- SrPbTiSnO₆ (space group Pmm2): r²SCAN (remark: doubtful) electron band mass 1.13 m₀
- In₈N₇As (space group Cm): r²SCAN DOS near E_F (about ±0.4 eV) 0.049 states/eV per atom
- Au₂Ni₂Pd₂InGe (space group P3m1): GGA-PBEsol (remark: doubtful) DOS near E_F (about ±0.4 eV) 0.780 states/eV per atom
- calcite calcium carbonate (space group R3̄c): r²SCAN lowest zone-center optical phonon frequency (negative if imaginary) 96.80 cm-1, average high-frequency dielectric constant 2.625, mean long-wavelength refractive index 1.620, signed birefringence (n_ε − n_ω) -0.171 [experiment: electronic permittivity = 2.182 (calcite, along c, extrapolated from visible refractive index, refractive index dispersion), refractive index = 1.59 (powder, mean index), size of the birefringence = 0.17 (calcite, visible)]
- Si₅CGe₄ (space group Imm2), under biaxial strain of +1% in the (001) plane: MACE-MPA-0 (machine-learned potential) (remark: without LO-TO splitting) highest phonon wavenumber at q = 0 (without LO–TO splitting) 508 cm-1
- ordered Mg₀.₇₅Zn₀.₂₅S (space group Pm3̄m): GGA-PBEsol lowest zone-center optical phonon frequency (negative if imaginary) 43.56 cm-1
- Lu₂TaNbO₈ (space group P2), ε_[100] = -1.5%, uniaxial: GGA-PBE hole effective mass (harmonic mean over directions) 2.016 m₀, ΔE vs. the undeformed cell 2.047 meV atom⁻¹, stress along the uniaxial loading direction (positive for tension) -3.425 GPa
- PrMnB₄ (space group Pbam): GGA-PBE unit-cell parameter a 6.046 angstrom, lattice constant b 11.71 angstrom, c lattice constant 3.529 angstrom
- Al₂NP (space group P3m1): PBE+D3(BJ) DOS near E_F (about ±0.4 eV) 0.189 states/eV per atom
- cubic tungstic oxide: PET-OMAD-S (machine-learned potential) cell volume per atom 13.8 Å³/atom [experiment: WO3 (P21/c): volume = 13.24 Å³/atom (diffraction)]
- InBAsSb (space group Pmm2): HSE06 computed band gap E_g 0.00 eV
- AgAl₅S₈ (space group F4̄3m), P = 12 GPa: GGA-PBE hole effective mass (harmonic mean over directions) 0.910 m₀
- CoPd₃Ge₂Si₂ (space group Pm): r²SCAN minimum first-shell distance around Si 2.317 angstrom, longest Si–neighbour distance in the first coordination sphere 2.713 angstrom
- GeSi2O6 (space group C2), -2.4% uniaxial strain along [001]: PW91 cell volume per atom 12.8 Å³/atom
- ScInN2 (space group R-3m): vdW-DF-cx (remark: doubtful) hole effective mass (harmonic mean over directions) 0.418 m₀
- NiSe (nickel(II) selenide) (space group Fm3̄m), P = 3 GPa: GGA-PBEsol K_0 147 GPa